DFT results

Task: estimate the r2SCAN+rVV10 result for the thallium iron sulfide TlFe2S3 (Cmcm, orthorhombic) (NSP calculation).
Answer: volume 19.4 Å³ per atom
As measured, TlFe2S3 (Cmcm) has a volume of 22.03 Å³/atom (diffraction).

Q: What does the Bethe-Salpeter equation (on r2SCAN's bands) give for the silver indium rhodium fluoride Ag2InRhF8 (P-1, triclinic)?
A: The binding energy of the lowest singlet exciton by the Bethe-Salpeter equation is 2.437 eV, the separation of the first bright exciton from the lowest singlet is 1904 meV, the total oscillator strength of the first bright exciton is 0.07 per nm³, the best-polarised oscillator strength of the first bright exciton is 0.2 per nm³ and the height of the lowest singlet exciton above the lowest triplet is 590.8 meV.

Task: estimate the GGA-PBEsol result for the Mg-Pd-Ga compound Mg2PdGa (Fm-3m, cubic).
Answer: volume 16.7 Å³ per atom

Q: What does r²SCAN give for CdIn2P4Si (I-42m, tetragonal)?
A: The density is 4.37 g/cm³ and the cohesive energy is 3.34 eV/atom.

Q: What does HSE06 with spin-orbit coupling give for the potassium tin bismuth arsenide K2Sn2BiAs (Pmn2_1, orthorhombic)?
A: The Rashba coefficient of the conduction edge in HSE06 is 1.80 eV Å, the share of the conduction edge's spins on one axis in HSE06 is 77 %, the overall share of the conduction edge's spins on one axis in HSE06 is 76 %, the valley splitting of the valence edge in HSE06 is 0.000 meV and the excess of the least direct gap over the band gap with spin-orbit coupling in HSE06 is 0.01 eV.

Q: What does r2SCAN+rVV10 give for Si3TeZr2 (Cmcm, orthorhombic)?
A: The net moment is 0.00 μB per atom.

Q: What does r²SCAN give for BaRhH2 (P4/mmm)?
A: The density is 6.88 g/cm³, the energy above competing phases is 49 meV/atom, the cohesive energy is 3.54 eV/atom and the states at Fermi level is 0.22 per eV per atom.

Task: estimate the r2SCAN with independent particles and HSE06's gap result for the magnesium cadmium molybdenum oxide Mg2CdMoO6 (R3, rhombohedral) (gap: HSE06, wavelength: 589, thickness: 500).
Answer: electronic permittivity by independent particles 5.01